First-principles data

Formula & Symmetry & System & Method & Remark & Volume [Å³/atom] & observed \\
\hline
Sr2In2O5 & No. 12 & - & r2SCAN & - & 14.8 & Sr2In2O5 (Ima2): volume 15.46 Å³/atom (diffraction) \\
InAl2P2As & No. 156 & biaxially strained by +1.5% in the (10-10) plane & GFN1-xTB (tight binding) & - & 23.5 & - \\
NiZnSi & No. 131 & - & SCAN & - & 13.6 & - \\
La2MnO4 & I4/mmm & - & vdW-DF2 & not the ground state & 15.9 & - \\